Mg2Cu3O5 (I-4m2) was studied in MACE-MPA-0 (machine-learned potential) (remark: without LO-TO splitting), where its top optical phonon equals 507 cm-1.
Within GGA-PBE, Al4PBi2Sb (P3m1) (remark: without LO-TO splitting) is found to have a top optical phonon of 395 cm-1.
Within LAK, cubic GeTiO3 (remark: without LO-TO splitting) is found to have a top optical phonon of 556 cm-1.
A sheet of NbWTe4 (+3% biaxial strain in its plane) was studied in r²SCAN (remark: without LO-TO splitting), where its top optical phonon equals 243 cm-1.
2H-GaSb (under uniaxial strain of +2.4% in the [11-20] direction) was studied in GGA-PBEsol (remark: without LO-TO splitting), where its top optical phonon equals 218 cm-1. When unstrained GaSb (zinc blende, F-43m) is measured, the highest zone-centre phonon is 225.6 cm⁻¹ (Raman scattering).
Within PBE+D3(BJ), PtPb2 (P-3m1) (remark: without LO-TO splitting) is found to have a top optical phonon of 116 cm-1.
Within GGA-PBE, MnSi (Pm-3m) (remark: without LO-TO splitting) is found to have a top optical phonon of 340 cm-1. When MnSi (P213) is measured, the highest zone-centre phonon is 447 cm⁻¹ (single crystal, 288 K, Raman scattering).
Within MACE-MPA-0 (machine-learned potential), Ta4FeTe4Se4 (F-43m) (remark: not the ground state; without LO-TO splitting) is found to have a top optical phonon of 225 cm-1.
Within PBE+D3(BJ), CaAgAs (P-62m) (biaxially strained by +0.8% in the (0001) plane) (remark: without LO-TO splitting) is found to have a top optical phonon of 240 cm-1.
Within MACE-MPA-0+D3(BJ) (machine-learned potential), TiNiSi (F-43m) (remark: without LO-TO splitting) is found to have a top optical phonon of 336 cm-1.
RhPt (R-3m) (+1.6% biaxial strain in the (0001) plane) was studied in GGA-PBEsol (remark: without LO-TO splitting), where its top optical phonon equals 231 cm-1.
Within SevenNet-l3i5 (machine-learned potential), MnCoNi2 (F-43m) (remark: without LO-TO splitting) is found to have a top optical phonon of 229 cm-1.